{"compound": "wurtzite GeC", "space_group": "P63mc", "method": "rSCAN", "remark": "doubtful: it includes the strain energy of another functional's geometry", "formation energy [eV per atom]": 0.32}
{"compound": "trigonal Cd₃Mg₂O₈Zn₃", "space_group": "P3m1, No. 156", "system": "under biaxial strain of -1.2% in the (112̄0) plane", "method": "GGA-PBEsol", "lattice constant a [Å]": 3.337, "cell parameter along the c axis [Å]": 21.78, "ρ [g/cm^3]": 5.537, "⟨d_NN⟩ [Å]": 1.997, "minimum first-shell distance around Cd [Å]": 2.142, "first-shell Cd bond distance (max.) [Å]": 2.202}
{"compound": "3R-S₂W", "method": "GW (G₀W₀@PBEsol)", "computed band gap E_g [eV]": 1.36, "measured": "optical gap = 2.07 eV (3R)"}
{"compound": "TaSb2VO10", "space_group": "Amm2", "system": "+1.5% biaxial strain in the (010) plane", "method": "PET-MAD-S 1.6 (machine-learned potential)", "volume per atom [Å3/atom]": 16.2}
{"compound": "trigonal AlGaN₂", "space_group": "P3m1, No. 156", "system": "under biaxial strain of +2.25% in the (0001) plane", "method": "GGA-PBE", "lattice constant a [Å]": 3.243, "cell parameter along the c axis [Å]": 5.088, "ρ [g/cm^3]": 4.469, "⟨d_NN⟩ [Å]": 1.939, "minimum first-shell distance around Ga [Å]": 1.978, "first-shell Ga bond distance (max.) [Å]": 1.989}
{"compound": "IrO₂", "system": "two-dimensional crystal", "method": "rVV10", "work function [eV]": 6.38}
{"compound": "CuAlO2", "space_group": "P3m1", "method": "SevenNet-0 (machine-learned potential)", "C44 [GPa]": 13.39}
{"compound": "rhombohedral Li₂O₆WZr", "space_group": "R3, No. 146", "method": "PET-OMat-S (machine-learned potential)", "remark": "without LO-TO splitting", "highest phonon wavenumber at q = 0 (without LO–TO splitting) [cm-1]": 853}
{"compound": "orthorhombic Pb₂S₃Sn", "space_group": "Immm, No. 71", "system": "under biaxial strain of +1.5% in the (001) plane", "method": "PET-MAD-S 1.6 (machine-learned potential)", "remark": "without LO-TO splitting", "highest phonon wavenumber at q = 0 (without LO–TO splitting) [cm-1]": 209}
{"compound": "trigonal Ni₂SSe", "space_group": "P3m1, No. 156", "method": "revTPSS", "volume per atom [Å3/atom]": 16.9}
{"compound": "AlB5As6", "space_group": "Amm2", "system": "at 1 GPa", "method": "LDA", "remark": "doubtful", "D(E) averaged from about 0.4 eV below to about 0.4 eV above E_F [states/eV per atom]": 0.086}
{"compound": "hexagonal SiSn", "space_group": "P6₃mc, No. 186", "method": "optB88-vdW", "remark": "doubtful: the gap is so narrow that the bands may be crossed or inverted", "computed E_g^dir [eV]": 0.066}
{"compound": "monoclinic BiBr₂CuI₂", "space_group": "P2/m, No. 10", "system": "pressure: 3 GPa", "method": "PBE+D3(BJ)", "first-shell I bond distance (max.) [Å]": 3.025, "ΔV/V_0 [%]": -10.32}
{"compound": "face-centered cubic Nb", "method": "SevenNet-l3i5 (machine-learned potential)", "volume per atom [Å3/atom]": 18.9, "measured": "Nb (Im-3m): volume = 18.56 Å³/atom (diffraction)"}
{"compound": "β-N₄Si₃", "system": "uniaxial strain ε = +2.4% along [0001]", "method": "GFN1-xTB (tight binding)", "computed band gap E_g [eV]": 5.09, "measured": "unstrained N4Si3 (amorphous): band gap = 5.0 eV (stoichiometric)"}
{"compound": "fluorite O₂Ti", "method": "PET-OMat-S (machine-learned potential)", "G_Hill [GPa]": 73.27, "E_VRH [GPa]": 199.8, "C11 [GPa]": 574.5, "C12 [GPa]": 78.48, "C44 [GPa]": 21.77, "measured": "O2Ti (phase not stated): shear modulus = 113.54 GPa (single crystal, 298 K); O2Ti (rutile, P42/mnm): Young's modulus = 290 GPa"}